DFT results

## ordered BaZr0.5Ti0.5O3 (No. 38), +1.5% biaxial strain in the (001) plane
PET-OMat-S (machine-learned potential) results
strain energy per atom: 5.531 meV atom⁻¹
average in-plane stress (tensile positive): 3.982 GPa

## Cd2 F1 P1 (No. 166), at 2.5 GPa
LDA results
remark: doubtful
density of electronic states g(E) within roughly 0.2 eV on either side of the Fermi level: 0.048 states/eV per atom

## divanadium pentoxide (No. 139), at 1.5 GPa
LDA results
density of electronic states g(E) within roughly 0.2 eV on either side of the Fermi level: 0.310 states/eV per atom

## Bi3 Ge1 Sb1 Te7 (No. 156)
rev-vdW-DF2 results
E_form: -0.20 eV atom⁻¹

## Co4 Cr1 Ti1 (No. 216), -0.75% biaxial strain in the (001) plane
PBE results
net magnetic moment μ: 1.10 Bohr magnetons per atom

## NaNiSe2 (C2/c), +2% biaxial strain in the (001) plane
PBEsol results
cell length a: 7.010 angstrom
lattice constant b: 10.06 angstrom
c lattice constant: 5.231 angstrom
volumetric mass density: 4.707 g/cc
average nearest-neighbor distance ⟨dNN⟩: 2.491 angstrom
d_min(Ni–first shell): 2.281 angstrom

## Co1 Cr1 Se1 Te1 (No. 156)
PBEsol results
E_form: -0.06 eV atom⁻¹

## As1 Cr1 K1 (No. 129)
PBE results
net magnetic moment μ: 0.00 Bohr magnetons per atom

## ordered In0.5Al0.5P0.5As0.5 (No. 25), at 0.5 GPa
HSE06@PBE results
calculated minimum direct band gap: 1.628 eV

## fcc cobalt metal, +0.5% uniaxial strain along [111]
MEAM (force field) results
atomic volume: 11.1 Å^3/atom
observed: unstrained Co (Fm-3m): volume 11.17 Å³/atom (diffraction)

## Mo2 N3 Ti1 (No. 164), +2.25% shear strain between [0001] and [11-20]
PBE results
density of electronic states g(E) within roughly 0.4 eV on either side of the Fermi level: 0.403 states/eV per atom
strain energy per atom: 4.023 meV atom⁻¹
shearing stress: 5.692 GPa

## ordered AlP0.25As0.5Sb0.25 (No. 25)
PBEsol results
cell length a: 4.067 angstrom
lattice constant b: 4.069 angstrom
c lattice constant: 11.47 angstrom
volumetric mass density: 3.590 g/cc
average nearest-neighbor distance ⟨dNN⟩: 2.466 angstrom
d_min(Al–first shell): 2.412 angstrom

## ordered K0.5Li0.5Se (No. 194)
MACE-MPA-0+D3(BJ) (machine-learned potential) results
E_form: -0.81 eV atom⁻¹

## Cl1 F2 N1 Ti2 (No. 47), -3% uniaxial strain along [010], other dimensions held
PBEsol results
calculated bandgap: 0.00 eV

## alpha-beryllium diiodide
HSE06 results
calculated minimum direct band gap: 4.929 eV

## KSrBr3 (P4/mbm), on the lattice of KSrCl3
PET-OMAD-S (machine-learned potential) results
GH: 7.82 GPa
modulus of elasticity (Hill average): 21.98 GPa
stiffness matrix element C11: 46.11 GPa
stiffness matrix element C12: 44.03 GPa
stiffness matrix element C13: 16.53 GPa
stiffness matrix element C33: 107.7 GPa